Within DFT-r2SCAN, Mo3Co2Si3 in Cmcm is found to have a volume of 12.9 Å3/atom. HgGeSb₂ in R3m was studied in DFT (LDA), where its volume equals 30.9 Å3/atom. Within rigid-ion Morse (force field), zirconium titanium oxide (ZrTiO₄) in I4₁/a is found to have a volume of 11.0 Å3/atom. CsCl-type CoFe was studied in EAM (force field), where its volume equals 11.4 Å3/atom. Experiment gives it a volume of 11.66 Å³/atom (diffraction). Cd4HgSTe4 in Imm2 was studied in DFT-PBEsol, where its volume equals 32.2 Å3/atom. Within MACE-MPA-0 (machine-learned potential), zirconium hafnium titanium oxide (ZrHfTi₂O₈) in C222 is found to have a volume of 13.2 Å3/atom. Cd₃SSeTe in Imm2 was studied in DFT-PBE, where its volume equals 30.2 Å3/atom. Within DFT-r2SCAN, cadmium magnesium zinc oxide (Cd₃MgZn₂O₆) in P31m is found to have a volume of 13.9 Å3/atom. Within DFT-PBE, indium antimonide (InSb) is found to have a volume of 36.9 Å3/atom. In the lab, it shows a volume of 34.12 Å³/atom (diffraction). HfZrSiO₆ in P1 was studied in DFT-PBEsol, where its volume equals 20.3 Å3/atom. intermetallic LiCaMg₂ in P4/mmm was studied in DFT-PBE, where its volume equals 25.8 Å3/atom. Within PET-OMAD-S+D3(BJ) (machine-learned potential), AlInPAs in I2₁2₁2₁ is found to have a volume of 23.3 Å3/atom. Within PBE+U+D3(BJ), rutile HfO₂ in P4₂/mnm is found to have a volume of 12.7 Å3/atom. In the lab, HfO2 (P21/c) shows a volume of 11.53 Å³/atom (diffraction). indium gallium nitride (InGa₂N₃) in Cmc2₁ was studied in PET-OMat-S (machine-learned potential), where its volume equals 13.1 Å3/atom. Within DFT (LDA), HfTi2N3 in C2/c is found to have a volume of 9.9 Å3/atom. W6C5 in C2/m was studied in DFT-PBEsol, where its volume equals 10.8 Å3/atom.